| Crystal | Symmetry | System | measured | Method | Remark | Highest zone-center phonon [cm-1] |
|---|---|---|---|---|---|---|
| B2 RuTi | Pm3̄m | - | - | DFT (PBE) | without LO-TO splitting | 220 |
| In₃PAsSb | P3m1 | - | - | DFT (PBE) | without LO-TO splitting | 288 |
| LiKSe | P4/nmm | under uniaxial strain of +0.8% in the [100] direction | - | DFT (PBEsol) | without LO-TO splitting | 369 |
| AlGa₂NP₂ | Imm2 | - | - | PBE+D3(BJ) | without LO-TO splitting | 532 |
| MoWS₂Se₂ | P6̄m2 | - | - | PBE+D3(BJ) | without LO-TO splitting | 455 |
| ZnHgTe₂ | R3m | biaxially strained by +3% in the (0001) plane, cell otherwise fixed | - | DFT (PBEsol) | without LO-TO splitting | 163 |
| LaBe₂N₂Cl | P6̄m2 | - | - | DFT (PBE) | without LO-TO splitting | 784 |
| Cs2MnCoI6 | P-3m1 | - | - | PET-OMat-S (machine-learned potential) | without LO-TO splitting | 147 |
| wurtzite cadmium telluride | P6₃mc | - | CdTe (F-43m): highest zone-centre phonon 141 cm⁻¹ (Raman scattering) | PET-OMat-S+D3(BJ) (machine-learned potential) | without LO-TO splitting | 148 |
| LiInPCl | R3m | - | - | CHGNet 0.3.0+D3(BJ) (machine-learned potential) | without LO-TO splitting | 279 |
| niobium diselenide (NbSe₂) | R3̄m | same cell size and shape as NbS₂ | - | r²SCAN+rVV10 | without LO-TO splitting | 331 |
| Sn₃Si₂GeO₁₂ | P2 | 2.5 GPa | - | PET-OMAD-S (machine-learned potential) | without LO-TO splitting | 1004 |
| TiHfCl₈ | P2 | - | - | SevenNet-l3i5+D3(BJ) (machine-learned potential) | without LO-TO splitting | 416 |
| TaHfN₂ | P3̄m1 | - | - | rev-vdW-DF2 | without LO-TO splitting | 476 |
| In₂SbAs | P4̄m2 | - | - | PET-OMAD-S (machine-learned potential) | without LO-TO splitting | 198 |
| TiHf₃O₈ | I4̄2m | same cell size and shape as Hf₃ZrO₈ | - | DFT (PBE) | without LO-TO splitting | 710 |
| Ca₃AsSb | Pm3̄m | under uniaxial strain of +2.4% in the [110] direction | - | PET-OMat-S (machine-learned potential) | without LO-TO splitting | 304 |
| potassium tetrachloropalladate (K₂PdCl₄) | P4/mmm | (001) biaxial strain, ε = -0.75% | unstrained K2PdCl4 (P4/mmm): highest zone-centre phonon 336 cm⁻¹ (vibrational spectroscopy) | DFT (PBEsol) | without LO-TO splitting | 337 |
| SnGeSi₄As₈ | Pm | - | - | PET-OMAD-S (machine-learned potential) | without LO-TO splitting | 423 |
| ZnCdSiO₄ | Imma | - | - | MACE-MPA-0 (machine-learned potential) | without LO-TO splitting | 677 |
| CsS₂ | I4/mmm | - | - | DFT (r2SCAN) | without LO-TO splitting | 604 |
| LuSi₂NbO₈ | I4̄m2 | - | - | MACE-MPA-0+D3(BJ) (machine-learned potential) | without LO-TO splitting | 1020 |
| γ-titanium aluminide | - | 6 GPa | - | DFT (PBEsol) | without LO-TO splitting | 340 |
| PSeS | C2/m | - | - | PET-OMat-S+D3(BJ) (machine-learned potential) | without LO-TO splitting | 489 |
| Ag₅NS₄Cl₂ | Amm2 | - | - | DFT (PBEsol) | without LO-TO splitting | 514 |
| vacancy-ordered double perovskite PdCs₂I₆ | - | under uniaxial strain of -1% in the [110] direction | - | MACE-MPA-0 (machine-learned potential) | without LO-TO splitting | 183 |
| ZnCdSe₂ | P3̄m1 | - | - | rev-vdW-DF2 | without LO-TO splitting | 189 |
| Al₄PAs₂Sb | P3m1 | - | - | GFN1-xTB (tight binding) | without LO-TO splitting | 413 |
| GeSi₂ | I4̄m2 | +2% [001] uniaxial strain, lateral dimensions fixed | - | GFN1-xTB (tight binding) | without LO-TO splitting | 416 |
| zirconium mononitride (ZrN) | P6₃/mmc | - | - | DFT (r2SCAN) | without LO-TO splitting | 623 |
| GaInCu₂O₄ | P6̄m2 | - | - | SevenNet-l3i5+D3(BJ) (machine-learned potential) | without LO-TO splitting | 711 |
| Ge₃Si₅ | P3m1 | (0001) biaxial strain, ε = -1% | - | GFN1-xTB (tight binding) | without LO-TO splitting | 453 |